{"compound": "(110) indium monoantimonide surface", "system": "13.9 Å thin film", "method": "HSE", "ionization potential (IP) [eV]": 4.88, "observed": "ionisation energy 4.77 eV (single crystal, (110) face, photoelectric threshold)"}
{"compound": "Hf2N5TiVZr", "space_group": "Imm2, No. 44", "method": "LAK", "density of states within about 0.4 eV of the Fermi energy [states/eV per atom]": 0.407, "spin polarisation near the Fermi level [%]": 0.06, "largest on-site spin moment [Bohr magnetons]": 0.120}
{"compound": "corundum (aluminum(III) oxide)", "system": "(0001) surface, 8.8 Å thin film", "method": "GGA-PBE", "ionization potential (IP) [eV]": 6.52}
{"compound": "MnO3Zr", "space_group": "R3c, No. 161", "method": "GGA-PBE", "a [angstrom]": 5.405, "unit-cell edge length c [angstrom]": 14.59}
{"compound": "Mn2HgSn", "space_group": "Pmmm", "system": "Zn substituting for Sn, 1 in 8", "method": "GGA-PBE", "density of states within about 0.4 eV of the Fermi energy [states/eV per atom]": 0.680, "total spin magnetic moment of the cell [Bohr magnetons]": 0.000, "largest on-site spin moment [Bohr magnetons]": 3.495}
{"compound": "AgCuIn4", "space_group": "I422, No. 97", "method": "GGA-PBEsol", "E_form [eV/atom]": -0.03}
{"compound": "(100) As2CoEuMn surface", "space_group": "I-4m2, No. 119", "system": "3.9 Å thin film", "method": "GGA-PBEsol", "remark": "doubtful", "vacuum work function [eV]": 4.50}
{"compound": "rock-salt ytterbium(II) selenide", "space_group": "Fm-3m, No. 225", "method": "GGA-PBE", "V/N [A^3/atom]": 25.7, "observed": "volume 22.67 Å³/atom (diffraction)"}
{"compound": "Ni3Sn4", "space_group": "C2/m, No. 12", "method": "LDA", "density of states within about 0.2 eV of the Fermi energy [states/eV per atom]": 0.425}
{"compound": "CaMgS2", "space_group": "R-3m", "system": "(10-10) surface, 4.5 Å film", "method": "HSEsol", "calculated min. direct gap [eV]": 3.120}
{"compound": "BaBi2Mg2", "space_group": "P-3m1, No. 164", "system": "In_Mg, biaxial ε_∥ = +1.5% on (0001), 8.33% In", "method": "GGA-PBE", "a [angstrom]": 4.993, "unit-cell edge length c [angstrom]": 8.274, "average distance from the impurity site to the 4 nearest atoms [angstrom]": 3.086, "atomic volume change ΔΩ/Ω_0 [%]": 0.155}
{"compound": "(001) yttrium orthoniobate surface", "space_group": "P2/c, No. 13", "system": "10.5 Å thin film", "method": "HSE06@PBE", "electron affinity (EA) [eV]": 2.87}
{"compound": "Mo2SSe3", "space_group": "Cm, No. 8", "system": "two-dimensional (2D) nanosheet, N = 2 layers", "method": "r2SCAN+rVV10", "remark": "doubtful", "electron affinity (EA) [eV]": 3.86}
{"compound": "scacchite (manganous chloride)", "method": "rev-vdW-DF2", "remark": "not the ground state", "net magnetic moment μ [μ_B/atom]": 1.67}
{"compound": "Cu2NiSn", "space_group": "Cmcm", "system": "(001) surface, 8.7 Å film", "method": "AM05", "remark": "doubtful", "density of states within about 0.2 eV of the Fermi energy [states/eV per atom]": 0.449}
{"compound": "(10-10) silver monochloride surface", "space_group": "P6_3mc, No. 186", "system": "7.3 Å thin film", "method": "rSCAN", "ionization potential (IP) [eV]": 6.47, "observed": "AgCl (Fm-3m): ionisation energy 6 eV (photoemission threshold)"}
{"compound": "BrFeMnP", "space_group": "Pmm2, No. 25", "system": "two-dimensional (2D) nanosheet, 1-layer-thick film", "method": "LDA", "density of states within about 0.2 eV of the Fermi energy [states/eV per atom]": 0.805, "spin polarisation near the Fermi level [%]": 40.07, "largest on-site spin moment [Bohr magnetons]": 2.534}
{"compound": "CrSe4Ta3Te4", "system": "two-dimensional (2D) nanosheet", "method": "MACE-MPA-0 (machine-learned potential)", "remark": "not the ground state", "ΔE_mix vs. isostructural 2D Ta3CrSe8 and 2D Ta3CrTe8 [meV per atom]": 24.23}
{"compound": "WSiC2", "space_group": "P3m1", "system": "(11-20) surface, 7.7 Å film", "method": "GGA-PBEsol", "vacuum work function [eV]": 4.64}
{"compound": "La2Ni2In", "space_group": "P4/mbm", "system": "(100) surface, 7.5 Å film", "method": "GGA-PBE", "remark": "doubtful: it includes the strain energy of another functional's geometry", "surface energy γ [J m⁻²]": 1.06}
{"compound": "defect stannite ZnIn2Se4", "space_group": "I-42m", "system": "(101) surface, 15.7 Å film", "method": "PBE+D3", "calculated electronic band gap [eV]": 0.85, "observed": "ZnIn2Se4 (I-42m): band gap 1.82 eV (film, 293 K, optical absorption)"}
{"compound": "MoSTe3V", "space_group": "P3m1, No. 156", "system": "neutral S_Mo, 24 atoms per supercell", "method": "HSE", "total spin magnetic moment of the cell [Bohr magnetons]": 6.038, "largest on-site spin moment [Bohr magnetons]": 1.469}
{"compound": "ilmenite-type zinc tin trioxide", "space_group": "R-3, No. 148", "method": "MACE-MPA-0+D3(BJ) (machine-learned potential)", "E_form [eV/atom]": -1.75}
{"compound": "(110) AgBa2Sb surface", "space_group": "Fm-3m, No. 225", "system": "8.9 Å thin film", "method": "HSE06@PBE", "remark": "doubtful: the step to a band edge, which was taken from another method's bands, may not hold here", "calculated min. direct gap [eV]": 0.578}
{"compound": "In2Al2PSb3", "space_group": "P3m1", "system": "Cd substituting for Al (next to 4 Sb), 12.5% Cd", "method": "GGA-PBEsol", "a [angstrom]": 4.356, "unit-cell edge length c [angstrom]": 14.45, "average distance from the impurity site to the 4 nearest atoms [angstrom]": 2.732, "atomic volume change ΔΩ/Ω_0 [%]": 0.579}
{"compound": "2H-niobium(IV) sulfide", "system": "two-dimensional (2D) nanosheet, 1-layer-thick film", "method": "r2SCAN+D3(BJ)", "vacuum work function [eV]": 6.23}
{"compound": "C2PbSi", "space_group": "P3m1, No. 156", "system": "neutral Li_i, relative to the pure elements, supercell of 36 atoms", "method": "PBE+D3", "remark": "doubtful: it includes the strain energy of another functional's geometry", "defect formation energy [eV]": 1.18}
{"compound": "CaLi2", "system": "slab model of the (10-10) surface, thickness: approx. 11 Å", "method": "GGA-PBE", "vacuum work function [eV]": 2.81}
{"compound": "tetralithium silicate", "space_group": "Cmcm, No. 63", "method": "GGA-PBE", "total (electronic + ionic) dielectric constant": 7.2}
{"compound": "(100) AgAs2BaRh surface", "space_group": "I-4m2, No. 119", "system": "4.4 Å thin film", "method": "PET-MAD-S 1.6 (machine-learned potential)", "surface energy γ [J m⁻²]": 0.58}
{"compound": "Hg8S3Se3Te2", "space_group": "P3m1, No. 156", "system": "Br_Se (site 3 of 3), 1/9 substitution", "method": "LDA", "a [angstrom]": 4.297, "unit-cell edge length c [angstrom]": 28.15, "average distance from the impurity site to the 4 nearest atoms [angstrom]": 2.931, "atomic volume change ΔΩ/Ω_0 [%]": 0.972}
{"compound": "HfSiC2", "space_group": "P3m1", "system": "(11-20) surface, 10.0 Å film", "method": "LDA", "ionization potential (IP) [eV]": 4.07}